We ran DFT-LDA on ordered Mg0.5Zn0.5Se (P4/mmm, no. 123) (+2.25% shear deformation between [110] and [001]) and found that its average v_F is 3.395 10⁵ m/s.

When PdTe2 (P-3m1) (at 3 GPa) is calculated with rSCAN (remark: doubtful), the average v_F is 6.536 10⁵ m/s.

When PdCrO2 delafossite (+3.6% shear deformation between [0001] and [1-100]) is calculated with DFT (PBE) (remark: not the ground state), the average v_F is 2.965 10⁵ m/s, the maximum local spin moment is 2.753 μ_B, the strain-induced change in total energy is 2.052 meV per atom and the shearing stress is 1.577 GPa. In experiments on unstrained PdCrO2 (delafossite, R-3m), the ordered moment is 2.2 μB (single crystal, for Cr, 2 K, single-crystal neutron diffraction).

When CdIn2 (Fm-3m, no. 225) is calculated with DFT (PBE) (remark: doubtful), the average v_F is 12.63 10⁵ m/s.

We ran DFT (PBE) on L12 PdAu3 (Pm-3m) (remark: doubtful) and found that its average v_F is 9.215 10⁵ m/s.

We ran DFT (PBEsol) on fluorite-type PtSn2 (Fm-3m) (remark: doubtful) and found that its average v_F is 8.803 10⁵ m/s.

When ordered Si0.5Sn0.5 (Pm-3m, no. 221) is calculated with DFT (PBE), the average v_F is 13.69 10⁵ m/s.

We ran r2SCAN+rVV10 on SnSe (P42/mmc, no. 131) (fixed PtSe cell) and found that its average v_F is 6.611 10⁵ m/s.

We ran r2SCAN meta-GGA on EuGe2 (P6/mmm, no. 191) (+3% (0001) biaxial strain) and found that its average v_F is 3.306 10⁵ m/s and its maximum local spin moment is 6.466 μ_B.

We ran LAK on ordered CeTe0.5S0.5 (P4/mmm, no. 123) (+1% (100) biaxial strain) and found that its average v_F is 3.691 10⁵ m/s and its maximum local spin moment is 1.124 μ_B.

We ran DFT (PBEsol) on body-centered cubic Ag and found that its average v_F is 13.73 10⁵ m/s.

We ran DFT (PBEsol) on rock-salt TaN and found that its average v_F is 10.18 10⁵ m/s.

We ran DFT (PBEsol) on Li2InSn (Fm-3m) (at 6 GPa) (remark: doubtful) and found that its average v_F is 11.83 10⁵ m/s.

When Co2OS (P-6m2, no. 187) is calculated with DFT (PBEsol), the average v_F is 1.901 10⁵ m/s.

When AuInSn (I4mm, no. 107) is calculated with DFT-LDA (remark: doubtful), the average v_F is 9.961 10⁵ m/s.

When NiCo3 (Pm-3m, no. 221) is calculated with DFT (PBEsol), the average v_F is 2.904 10⁵ m/s, the shear modulus (VRH average) is 119.6 GPa, the c44 is 168.1 GPa, the maximum local spin moment is 1.649 μ_B, the shear sound speed (polycrystalline) is 3.564 km s⁻¹ and the Debye temperature Θ_D from the average sound velocity is 542.2 K.